{"formula": "Fe11V2O4(PO4)7", "sg": "P1", "xc": "r²SCAN+U", "maximum local magnetic moment [Bohr magnetons]": 3.50, "saturation magnetization [T]": 0.02, "energy of the lowest non-ferromagnetic order relative to the ferromagnetic state [meV per magnetic atom]": -14.7}
{"formula": "Ti15CuCa16O48", "sg": "P-1, No. 2", "xc": "r²SCANh", "remark": "the magnetic order is undecided", "maximum local magnetic moment [Bohr magnetons]": 0.58, "saturation magnetization [T]": 0.01}
{"formula": "LiF2", "sg": "Pnnm", "xc": "r²SCAN+rVV10", "maximum local magnetic moment [Bohr magnetons]": 0.49, "saturation magnetization [T]": 0.41, "energy of the lowest non-ferromagnetic order relative to the ferromagnetic state [meV per magnetic atom]": 4}
{"formula": "Co2CuO3", "sg": "Immm, No. 71", "xc": "DFT-r2SCAN", "maximum local magnetic moment [Bohr magnetons]": 2.49, "saturation magnetization [T]": 0.00, "modulus of the electron spin polarization P(E_F) [%]": 0.00, "energy of the lowest non-ferromagnetic order relative to the ferromagnetic state [meV per magnetic atom]": -20}
{"formula": "FeCaB2", "sg": "Pnma, No. 62", "xc": "DFT-r2SCAN", "maximum local magnetic moment [Bohr magnetons]": 2.15, "saturation magnetization [T]": 0.00, "modulus of the electron spin polarization P(E_F) [%]": 0.00, "energy of the lowest non-ferromagnetic order relative to the ferromagnetic state [meV per magnetic atom]": -40}
{"formula": "Cu12Sr3BaO16", "sg": "Immm, No. 71", "xc": "DFT-HSE06", "remark": "the magnetic order is undecided", "maximum local magnetic moment [Bohr magnetons]": 0.69, "saturation magnetization [T]": 0.00, "energy of the lowest non-ferromagnetic order relative to the ferromagnetic state [meV per magnetic atom]": -107}
{"formula": "Rh3FeMn2Sb2", "sg": "P-4m2, No. 115", "xc": "DFT-r2SCAN", "maximum local magnetic moment [Bohr magnetons]": 3.85, "saturation magnetization [T]": 1.08, "modulus of the electron spin polarization P(E_F) [%]": 80, "energy of the lowest non-ferromagnetic order relative to the ferromagnetic state [meV per magnetic atom]": 81}
{"formula": "BaHf6N9", "sg": "P2/m", "xc": "DFT-r2SCAN", "remark": "the magnetic order is undecided", "maximum local magnetic moment [Bohr magnetons]": 0.16, "saturation magnetization [T]": 0.03, "modulus of the electron spin polarization P(E_F) [%]": 31, "energy of the lowest non-ferromagnetic order relative to the ferromagnetic state [meV per magnetic atom]": 0.0}
{"formula": "FeNbO4", "sg": "I41md", "xc": "r²SCAN+U", "maximum local magnetic moment [Bohr magnetons]": 4.00, "saturation magnetization [T]": 0.00, "energy of the lowest non-ferromagnetic order relative to the ferromagnetic state [meV per magnetic atom]": -79}
{"formula": "Ti7O13", "sg": "C2/m", "xc": "DFT-r2SCAN", "remark": "the magnetic order is undecided", "maximum local magnetic moment [Bohr magnetons]": 0.09, "saturation magnetization [T]": 0.00, "modulus of the electron spin polarization P(E_F) [%]": 8, "energy of the lowest non-ferromagnetic order relative to the ferromagnetic state [meV per magnetic atom]": 0.0}
{"formula": "MoSi7Se8S7Cl", "sg": "P1, No. 1", "xc": "r²SCAN+rVV10", "remark": "the magnetic order is undecided", "maximum local magnetic moment [Bohr magnetons]": 1.94, "saturation magnetization [T]": 0.06, "energy of the lowest non-ferromagnetic order relative to the ferromagnetic state [meV per magnetic atom]": -1}
{"formula": "CoCaSi", "sg": "P4/nmm, No. 129", "xc": "DFT-r2SCAN", "maximum local magnetic moment [Bohr magnetons]": 0.88, "saturation magnetization [T]": 0.00, "modulus of the electron spin polarization P(E_F) [%]": 0.00, "energy of the lowest non-ferromagnetic order relative to the ferromagnetic state [meV per magnetic atom]": -24}
{"formula": "Pt21Rh3Y8", "sg": "Fm-3m, No. 225", "xc": "DFT-r2SCAN", "remark": "the magnetic order is undecided", "maximum local magnetic moment [Bohr magnetons]": 0.46, "saturation magnetization [T]": 0.00, "modulus of the electron spin polarization P(E_F) [%]": 0.00, "energy of the lowest non-ferromagnetic order relative to the ferromagnetic state [meV per magnetic atom]": -3}
{"formula": "Ga33Co34Hf3", "sg": "P4/m, No. 83", "xc": "DFT-r2SCAN", "remark": "the magnetic order is undecided", "maximum local magnetic moment [Bohr magnetons]": 0.94, "saturation magnetization [T]": 0.00, "modulus of the electron spin polarization P(E_F) [%]": 0.00, "energy of the lowest non-ferromagnetic order relative to the ferromagnetic state [meV per magnetic atom]": -23}
{"formula": "Ta9V2S2", "sg": "I4/mmm", "xc": "DFT-r2SCAN", "maximum local magnetic moment [Bohr magnetons]": 0.83, "saturation magnetization [T]": 0.00, "modulus of the electron spin polarization P(E_F) [%]": 0.00, "energy of the lowest non-ferromagnetic order relative to the ferromagnetic state [meV per magnetic atom]": -4.6}
{"formula": "Cr2AgO4", "sg": "Fd-3m, No. 227", "xc": "DFT-r2SCAN", "maximum local magnetic moment [Bohr magnetons]": 2.27, "saturation magnetization [T]": 0.74, "modulus of the electron spin polarization P(E_F) [%]": 100, "energy of the lowest non-ferromagnetic order relative to the ferromagnetic state [meV per magnetic atom]": 38}
{"formula": "Ni5Co4Fe", "sg": "Cmmm, No. 65", "xc": "DFT-r2SCAN", "maximum local magnetic moment [Bohr magnetons]": 3.16, "saturation magnetization [T]": 1.52, "modulus of the electron spin polarization P(E_F) [%]": 66, "energy of the lowest non-ferromagnetic order relative to the ferromagnetic state [meV per magnetic atom]": 76}
{"formula": "Ni2Fe3Te4", "sg": "C2/m", "xc": "DFT-r2SCAN", "remark": "the magnetic order is undecided", "maximum local magnetic moment [Bohr magnetons]": 3.04, "saturation magnetization [T]": 0.00, "modulus of the electron spin polarization P(E_F) [%]": 0.00, "energy of the lowest non-ferromagnetic order relative to the ferromagnetic state [meV per magnetic atom]": -3}
{"formula": "MnYO3", "sg": "P6_3cm, No. 185", "xc": "r²SCAN+U", "remark": "the magnetic order is undecided", "maximum local magnetic moment [Bohr magnetons]": 3.27, "saturation magnetization [T]": 0.25, "energy of the lowest non-ferromagnetic order relative to the ferromagnetic state [meV per magnetic atom]": -15, "measured": "ordered moment = 2.9 μB (hexagonal, for Mn, 30 K, neutron powder diffraction); MnYO3 (hexagonal, P63cm): saturation moment per atom = 0.04 μB (in a saturating field, average per Mn over oxygen-deficient strained film on Al2O3 with coexisting ferromagnetic and antiferromagnetic regions, SQUID magnetometry)"}
{"formula": "Fe3CaC", "sg": "Pm-3m, No. 221", "xc": "DFT-r2SCAN", "maximum local magnetic moment [Bohr magnetons]": 2.34, "saturation magnetization [T]": 0.00, "modulus of the electron spin polarization P(E_F) [%]": 0.00, "energy of the lowest non-ferromagnetic order relative to the ferromagnetic state [meV per magnetic atom]": -23}
{"formula": "Sc4VC4", "sg": "C2/m", "xc": "DFT-r2SCAN", "remark": "the magnetic order is undecided", "maximum local magnetic moment [Bohr magnetons]": 0.07, "saturation magnetization [T]": 0.09, "modulus of the electron spin polarization P(E_F) [%]": 8}
{"formula": "Co2CrWB2", "sg": "Pmn2_1, No. 31", "xc": "DFT-r2SCAN", "maximum local magnetic moment [Bohr magnetons]": 1.89, "saturation magnetization [T]": 0.00, "modulus of the electron spin polarization P(E_F) [%]": 0.00, "energy of the lowest non-ferromagnetic order relative to the ferromagnetic state [meV per magnetic atom]": -72}
{"formula": "TcW8Lu14CaO48", "sg": "P1, No. 1", "xc": "DFT-r2SCAN", "maximum local magnetic moment [Bohr magnetons]": 1.65, "saturation magnetization [T]": 0.00, "energy of the lowest non-ferromagnetic order relative to the ferromagnetic state [meV per magnetic atom]": -1}
{"formula": "Al3Fe3Si2", "sg": "P1, No. 1", "xc": "DFT-r2SCAN", "maximum local magnetic moment [Bohr magnetons]": 1.25, "saturation magnetization [T]": 0.00, "modulus of the electron spin polarization P(E_F) [%]": 0.00}